Compound & Symmetry & Case & Functional & Remark & Result & experimental value \\
\hline
rhombohedral MnPdNi₂ & R3m, #160 & - & MACE-MPA-0 (machine-learned potential) & not the ground state & Hill shear modulus 62.29 GPa; Young's modulus E in the Hill approximation 162.1 GPa; elastic stiffness coefficient c11 204.2 GPa; elastic stiffness coefficient c12 75.45 GPa; elastic stiffness coefficient c13 95.20 GPa; elastic stiffness coefficient c33 313.1 GPa & - \\
2H-elemental silver & - & - & optB88-vdW & - & DOS near E_F (about ±0.2 eV) 0.282 states/eV per atom; mean Fermi velocity ⟨v_F⟩ 13.58 10⁵ m/s & - \\
D019 yttrium trialuminide & - & under biaxial strain of -1.2% in the (0001) plane & r²SCAN & - & DOS near E_F (about ±0.2 eV) 0.313 states/eV per atom; ⟨σ_∥⟩ (tension positive) -2.047 GPa & - \\
antifluorite disodium sulfide & Fm-3m, #225 & ε_biax = +1% in the (001) plane, all other strains zero & GGA-PBE & - & strain energy 0.474 meV/atom; ⟨σ_∥⟩ (tension positive) 0.676 GPa & - \\
hexagonal LiAlPI & P6₃mc, #186 & - & GGA-PBE & doubtful & DOS near E_F (about ±0.2 eV) 0.136 states/eV per atom & - \\
cubic nickel monogermanide & Pm-3m, #221 & - & MACE-MPA-0 (machine-learned potential) & - & volume per atom 13 Å³/atom & NiGe (Pnma): volume = 13.40 Å³/atom (diffraction) \\
rhombohedral CoCuAl₂ & R3m, #160 & - & GGA-PBEsol & - & unit cell dimension a 2.716 Å; cell parameter along the c axis 24.41 Å; theoretical density 5.637 g/cc; nearest-neighbor distance averaged over all atoms 2.465 Å & - \\
monoclinic ordered In₀.₅Ga₀.₅Sb₀.₂₅As₀.₇₅ & Pm, #6 & - & GGA-PBEsol & - & theoretical density 5.544 g/cc; nearest-neighbor distance averaged over all atoms 2.523 Å; unit cell dimension a 6.935 Å; b-axis lattice constant 4.221 Å; cell parameter along the c axis 7.322 Å; β (conventional cell) 90.19 ° & - \\